Calculated properties

| formula | space group | system | method | remark | calculated VBM–CBM gap [eV] | measured |
|---|---|---|---|---|---|---|
| GaCuPd4As | P4/mmm | - | HISS+SOC | - | 0.00 | - |
| AlGa3N2P2 | Cmm2 | - | MS1 | - | 0.00 | - |
| NbNi2Si3 | Cm | - | GGA-PBEsol | doubtful: it relaxed to a cell whose proportions differ from the given one's by over 8% | 0.00 | - |
| Te3Se5O18 | R3 | - | rVV10 | doubtful: two programs disagree under rVV10 | 0.99 | - |
| MgBa4Se5 | R-3m | - | HSE12 | - | 2.93 | - |
| ordered InP0.25As0.75 | Amm2 | - | HSE06 hybrid DFT | - | 0.59 | - |
| BaSeWO6 | P3 | - | HSE06 hybrid DFT | - | 4.68 | - |
| Al3NiCo2 | P4/mmm | using the Co2PtAl3 cell parameters | HSE06 hybrid DFT | - | 0.00 | - |
| AuK3Se2 | R-3c | - | DSH | - | 4.22 | - |
| half-Heusler NiScSb | F-43m | - | mBJ | - | 0.27 | band gap = 0.38 eV (Arrhenius fit of resistivity) |
| CuAlS2 | P42/m | - | PBEsol+D3(BJ)+SOC | - | 2.72 | CuAlS2 (I-42d): band gap = 3.5 eV (optical absorption and thermoreflectance) |
| CaGeSe2 | R-3m | - | DD-r²SCANH | - | 2.13 | - |
| AlN | F-43m | -1.5% uniaxial strain along [111], other dimensions held | PBEsol+D3(BJ) | - | 3.09 | unstrained AlN (zinc blende, F-43m): band gap = 5.34 eV (indirect) |
| Cs2CdO2 | I4/mmm | - | r2SCAN meta-GGA | - | 2.07 | - |
| NbRh2Al3 | P4/mmm | +2% biaxial strain in the (001) plane | HSE06 hybrid DFT | - | 0.00 | - |
| magnesium orthostannate | Pbam | using the Cd2SnO4 cell parameters | GGA-PBEsol | - | 2.09 | - |
| CdZnFe2Ti8 | I4/mmm | uniaxial strain ε = -0.75% along [001] | optB88-vdW | - | 0.00 | - |
| In5PAs4 | R3m | - | HISS | - | 0.83 | - |
| Zr3Ti3Ge2As | P-62m | - | HISS | - | 0.00 | - |
| ZnPbTe2 | Cm | - | TASK | - | 1.16 | - |
| Ga4Pt2ZrHf | Amm2 | under 4 GPa pressure | r²SCAN-L | - | 0.00 | - |
| CrAl2Ga2 | Fmmm | - | GGA-PBEsol | - | 0.00 | - |
| InZnCuBa | R3m | using the BaPtZnIn cell parameters | r²SCAN+rVV10 | - | 0.00 | - |
| Y3LuCo4 | Cm | at 2.5 GPa | r2SCAN meta-GGA | - | 0.00 | - |